Computed values

VTlK2Se4 (I-42m, No. 121), under an applied pressure of 1.5 GPa by RS-DDH → theoretical band gap 2.28 eV
ordered In0.5Al0.5N (R3m, No. 160), -1.5% equibiaxial strain in (10-10) by B3PW91 → theoretical band gap 2.35 eV [measured: In0.5Al0.5N (alloy, wurtzite, P63mc): optical gap 2.56 eV (film, sputtered on sapphire, degenerate n-type 10^20-10^21 cm-3, Burstein-Moss shifted)]
Föppl-structure LiO, (0001) in-plane biaxial strain of +1.6%, no out-of-plane cell relaxation by DD-RSH-CAM → theoretical band gap 7.02 eV [measured: unstrained LiO (P63/mmc): optical gap 3.0 eV (powder, 295 K, UV/Vis diffuse reflectance)]
MgZn2O3 (I-4m2), +2% biaxial strain in the (001) plane by RS-DDH → theoretical band gap 3.70 eV [measured: MgZn2O3 (alloy, P63mc): band gap 3.99 eV (film, optical transmission)]
PdCoTi4 (P4/mmm, No. 123) by PBEsol+DMFT → theoretical band gap 0.00 eV
GaInScY (F-43m, No. 216) by PBEsol+SOC → theoretical band gap 0.00 eV
CdGaAsSe (R3m), on the lattice of CdInAsSe by HISS+SOC → theoretical band gap 0.59 eV
NaGeCl3 (R3c, No. 161) by hybrid DFT (HSE06) → theoretical band gap 4.76 eV
Cu2BaGeS4 (P3_121, No. 152) by revPBE0 → theoretical band gap 3.22 eV [measured: band gap 2.49 eV (UV-vis diffuse reflectance)]
Ti2YS (R3m), on the lattice of Ti2InS by HSEsol → theoretical band gap 0.00 eV
ZrHfCN (P4/mmm, No. 123) by DFT (r2SCAN) → theoretical band gap 0.00 eV
Ag2BeGeTe3Se (P1, No. 1), +1.5% equibiaxial strain in (001) by mTASK → theoretical band gap 1.15 eV
Al3GaInSb5 (R3m, No. 160) by hybrid DFT (HSE06) → theoretical band gap 0.81 eV
Sr2SH2 (I4/mmm), on the lattice of Ba2SH2 by DD-RSH-CAM → theoretical band gap 3.74 eV
CuPt-type AgPd by hybrid DFT (HSE06) → theoretical band gap 0.00 eV
RuLuCsH6 (F-43m, No. 216) by hybrid DFT (HSE06) → theoretical band gap 3.13 eV
BaSiP2O8 (C2/m, No. 12), under an applied pressure of 1.5 GPa by DFT (r2SCAN) → theoretical band gap 6.31 eV
AgAlTe2 (I-42d), at 2 GPa by DFT (r2SCAN) → theoretical band gap 1.85 eV [measured: AgAlTe2 (I-42d) at ambient pressure: band gap 2.3 eV]
SrHfSe3 (P-1) by DD-r²SCANH → theoretical band gap 1.39 eV
NbMoSi4 (C2/m), at 4.5 GPa by MS0 → theoretical band gap 0.00 eV
VWS3Se (P3m1, No. 156), +1% equibiaxial strain in (0001) by DFT (PBEsol) → theoretical band gap 0.00 eV
RuGe (Pm-3m) by HSEsol → theoretical band gap 0.00 eV [measured: RuGe (B20 cubic, P213): band gap 0.15 eV (ceramic, electrical resistivity)]
WLiNa2O3F3 (R3, No. 146) by evGW0@r²SCAN → theoretical band gap 8.19 eV
γ-Si3N4, +4.5% uniaxial strain parallel to [111] by DD-r²SCANH → theoretical band gap 4.88 eV [measured: unstrained Si3N4 (cubic spinel, Fd-3m): band gap 4.8 eV (powder, soft X-ray absorption and emission spectroscopy)]
SnHfS2Te2 (P3m1, No. 156) by HISS+SOC → theoretical band gap 0.00 eV
B5N4P (I-4), +2.4% uniaxial strain along [001] by SOGGA11-X → theoretical band gap 6.03 eV
Al2Ga3P4Sb (R3m) by DFT (LDA) → theoretical band gap 0.00 eV
ordered In0.8Ga0.2P (I-4, No. 82) by r²SCAN+D3(BJ)-ATM → theoretical band gap 1.30 eV [measured: In0.8Ga0.2P (alloy, F-43m): band gap 1.54 eV (single crystal, 300 K, direct, absorption)]
NbSc2LiO6 (R3, No. 146), (0001) in-plane biaxial strain of +4.5%, no out-of-plane cell relaxation by PBEsol0+SOC → theoretical band gap 6.06 eV
CaIn2O4 (P21/m) by hybrid DFT (HSE06) → theoretical band gap 3.52 eV [measured: CaIn2O4 (Pnma): band gap 3.2 eV (powder, approximate, RuO2-loaded photocatalyst)]
Ti8CN (Fm-3m, No. 225) by DFT (PBEsol) → theoretical band gap 0.00 eV
In4Cu2Ni (R-3m, No. 166), +3% equibiaxial strain in (0001) by hybrid DFT (HSE06) → theoretical band gap 0.00 eV